Computed values

cubic Nb$_6$SnPb in Pm$\bar{3}$, #200
functional: PBEsol
ΔE$_f$: -0.08 eV per atom

trigonal WMoGe in P3m1, #156
functional: PET-OMat-S (machine-learned potential)
remark: doubtful: the cell is unstable against strain in DFT
c$_{11}$: 162.6 GPa
c$_{12}$: 204.9 GPa
c$_{13}$: 160.1 GPa
c$_{33}$: 365.7 GPa
c$_{44}$: 14.58 GPa

cubic yttrium phosphide in Fm$\bar{3}$m, #225
functional: PBEsol+SOC
calculated E$_g$: 0.00 eV
experimental value: band gap = 1.0 eV

fcc gold, -2% isotropic strain within the (001) plane
functional: r2SCAN
ab-plane electron-phonon resistivity at room temperature: 2.678 μΩ·cm
c-axis ρ$_e$-ph at room temperature: 2.809 μΩ·cm
e-ph coupling constant: 0.199
mean free path of electrons at room temperature: 32.23 nm
experimental value: unstrained Au (Fm-3m): resistivity = 2.4 μΩ cm (300 K), resistivity = 2.2 μΩ cm (bulk value), electron–phonon coupling constant = 0.13 (femtosecond pump-probe reflectivity)

rock salt potassium fluoride, +1% isotropic strain within the (001) plane
functional: PBEsol+D3(BJ)
mean atomic volume: 18.2 Å³ per atom
experimental value: unstrained KF (Fm-3m): volume = 19.11 Å³/atom (diffraction)

2H-tin disulfide in P$\bar{3}$m1, #164, +1% isotropic strain within the (0001) plane
functional: optB86b-vdW
conduction-band effective mass: 0.40 m_e

B2 CoAl in Pm-3m, at 3 GPa
functional: PET-OMAD-S (machine-learned potential)
Voigt–Reuss–Hill shear modulus: 120.4 GPa
aggregate Young's modulus Y (VRH): 299.0 GPa
c$_{11}$: 305.7 GPa
c$_{12}$: 136.8 GPa
c$_{44}$: 152.7 GPa
polycrystalline Poisson's ratio ν (Hill average): 0.242
experimental value: CoAl (Pm-3m) at ambient pressure: Young's modulus = 300 GPa

tetragonal Ti$_2$AgAl in I4/mmm, #139
functional: PBEsol
mean density of states in a window of roughly ±0.2 eV centred on E$_F$: 1.194 states/eV per atom
Fermi velocity averaged over the Fermi surface: 3.297 10⁵ m/s
spin polarization near the Fermi level: -5.16 %
maximum atom-resolved spin moment: 0.235 Bohr magnetons
isotropically averaged Drude plasma energy: 4.921 eV
free-carrier plasma energy in the ab plane: 5.306 eV